## CsH<sub>2</sub>N [Cm]
DFT (PBEsol) results
remark: without LO-TO splitting
ω<sub>max</sub>(Γ): 3358 1/cm

## InAl<sub>3</sub>N<sub>2</sub>P<sub>2</sub> [P3m1], in the unit cell of GaAl<sub>3</sub>N<sub>2</sub>P<sub>2</sub>
hybrid DFT (HSE06) results
remark: without LO-TO splitting
ω<sub>max</sub>(Γ): 777 1/cm

## FeGaPb [F-43m]
DFT (PBEsol) results
remark: not the ground state; without LO-TO splitting
ω<sub>max</sub>(Γ): 176 1/cm

## CuPt-type InAlP<sub>2</sub>
DFT (PBEsol) results
remark: without LO-TO splitting
ω<sub>max</sub>(Γ): 418 1/cm

## SrCaCdAsSb [Cmc2<sub>1</sub>], +2% uniaxial strain parallel to [100]
DFT (r2SCAN) results
remark: without LO-TO splitting
ω<sub>max</sub>(Γ): 216 1/cm

## Mg<sub>2</sub>La<sub>2</sub>Pd [I4/mmm]
hybrid DFT (HSE06) results
remark: without LO-TO splitting
ω<sub>max</sub>(Γ): 218 1/cm

## GeS (germanium monosulfide) [P3m1], under biaxial strain of -1% in the (0001) plane
rev-vdW-DF2 results
remark: without LO-TO splitting
ω<sub>max</sub>(Γ): 350 1/cm

## Sc<sub>2</sub>PN [P4/mmm], under an applied pressure of 4.5 GPa
DFT (PBEsol) results
remark: without LO-TO splitting
ω<sub>max</sub>(Γ): 482 1/cm

## KMg2Cd2P3 [R-3m]
DFT (PBEsol) results
remark: without LO-TO splitting
ω<sub>max</sub>(Γ): 377 1/cm

## HfZr<sub>3</sub>C<sub>4</sub> [I4/mmm]
DFT (PBEsol) results
remark: without LO-TO splitting
ω<sub>max</sub>(Γ): 608 1/cm

## TeAsBr [P3m1], on the lattice of TeAsCl
DFT (LDA) results
remark: without LO-TO splitting
ω<sub>max</sub>(Γ): 242 1/cm

## AgCu<sub>5</sub> [P4/mmm], under an applied pressure of 20 GPa
hybrid DFT (HSE06) results
remark: without LO-TO splitting
ω<sub>max</sub>(Γ): 286 1/cm

## Hf<sub>5</sub>S<sub>3</sub>Se<sub>5</sub>Te<sub>2</sub> [P3m1], under biaxial strain of +4.5% in the (0001) plane
rVV10 results
remark: without LO-TO splitting
ω<sub>max</sub>(Γ): 270 1/cm

## 1T-niobium ditelluride, -0.5% uniaxial strain parallel to [1-100]
rev-vdW-DF2 results
remark: without LO-TO splitting
ω<sub>max</sub>(Γ): 252 1/cm
experiment: unstrained NbTe2 (monoclinic distorted 1T, C2/m): highest zone-centre phonon 254.1 cm⁻¹ (Raman spectroscopy)

## In<sub>5</sub>As<sub>4</sub>Sb [R3m], uniaxial strain ∥ [11-20]: +1.5%, transverse dimensions constant
DFT (r2SCAN) results
remark: without LO-TO splitting
ω<sub>max</sub>(Γ): 220 1/cm

## BaVF6 [R-3m]
SevenNet-0 (machine-learned potential) results
remark: without LO-TO splitting
ω<sub>max</sub>(Γ): 561 1/cm

## WO2Cl2 [Cmcm]
rVV10 results
remark: without LO-TO splitting
ω<sub>max</sub>(Γ): 752 1/cm

## Sc3CuNi2 [P4/mmm]
DFT (PBEsol) results
remark: without LO-TO splitting
ω<sub>max</sub>(Γ): 267 1/cm

## Pd<sub>7</sub>Cd [Fm-3m]
DFT (PBEsol) results
remark: without LO-TO splitting
ω<sub>max</sub>(Γ): 229 1/cm

## TiWC [Cm]
PET-OMAD-S (machine-learned potential) results
remark: without LO-TO splitting
ω<sub>max</sub>(Γ): 735 1/cm

## NaKCl<sub>2</sub> [R-3m]
DFT (PBEsol) results
remark: without LO-TO splitting
ω<sub>max</sub>(Γ): 183 1/cm

## CaMgAsH [P4/nmm]
PET-OMAD-S (machine-learned potential) results
remark: without LO-TO splitting
ω<sub>max</sub>(Γ): 903 1/cm

## BN (boron nitride) [P-6m2], uniaxial strain ∥ [1-100]: -4.5%, transverse dimensions constant
GFN1-xTB (tight binding) results
remark: without LO-TO splitting
ω<sub>max</sub>(Γ): 1415 1/cm
experiment: unstrained BN (hexagonal, AA' stacking, P63/mmc): highest zone-centre phonon 1366 cm⁻¹ (Raman spectroscopy)

## CaCu [Cmcm], in the unit cell of CaAu
DFT (r2SCAN) results
remark: without LO-TO splitting
ω<sub>max</sub>(Γ): 182 1/cm

## NiAs-type ScTe [P63/mmc]
DFT (PBEsol) results
remark: without LO-TO splitting
ω<sub>max</sub>(Γ): 228 1/cm

## β-CuCNS [R3m]
DFT (r2SCAN) results
remark: without LO-TO splitting
ω<sub>max</sub>(Γ): 2230 1/cm
experiment: highest zone-centre phonon 2173 cm⁻¹ (3-layer polytype, powder, Raman)

## LuBr<sub>2</sub>Cl [P1], in the unit cell of InBr<sub>2</sub>Cl
rVV10 results
remark: without LO-TO splitting
ω<sub>max</sub>(Γ): 244 1/cm

## Pd<sub>2</sub>In<sub>3</sub> [P-3m1], under biaxial strain of -1.6% in the (0001) plane
HSE03 results
remark: doubtful: the k-mesh, or the interpolation on it, may be too coarse; without LO-TO splitting
ω<sub>max</sub>(Γ): 175 1/cm

## W<sub>2</sub>Ta<sub>3</sub> [C2/m]
HISS results
remark: without LO-TO splitting
ω<sub>max</sub>(Γ): 188 1/cm

## B2 NiAl [Pm-3m]
DFT (r2SCAN) results
remark: without LO-TO splitting
ω<sub>max</sub>(Γ): 311 1/cm

## Ta<sub>2</sub>Co [I4/mcm]
DFT (PBEsol) results
remark: without LO-TO splitting
ω<sub>max</sub>(Γ): 333 1/cm

## β-gallium oxide [C2/m], under biaxial strain of -1.5% in the (010) plane
DFT (PBEsol) results
remark: without LO-TO splitting
ω<sub>max</sub>(Γ): 756 1/cm
experiment: unstrained Ga2O3 (β, C2/m): highest zone-centre phonon 772 cm⁻¹ (298 K, Ag(10), highest Raman-active mode)